formula  space group  system  theory  remark  result  expt.
Fe  Fm-3m  -  vdW-DF-cx  doubtful  DOS within ~0.2 eV of EF 1.615 states/eV per atom; mean Fermi velocity ⟨vF⟩ 3.745 10⁵ m/s  -
Li2TaNbO6  R-3  -  GGA-PBE  -  lowest zone-centre optic mode frequency (negative when imaginary) -111.0 cm⁻¹; direction-averaged optical dielectric constant 5.879; long-wavelength index of refraction (isotropic average) 2.425; double refraction (ne − no) 0.111  -
CuPt-ordered InAlP2  R3m  (11-20) surface, 16.2 Å film  HSE  -  calculated minimum direct energy gap 2.293 eV  In0.5Al0.5P (zincblende random alloy, F-43m): smallest direct gap 2.6 eV (film, low-temperature optical absorption)
monoclinic Co₂GeSi(100) surface  C2/m  thickness t = 5.8 Å  GGA-PBEsol  -  vacuum work function 4.50 eV  -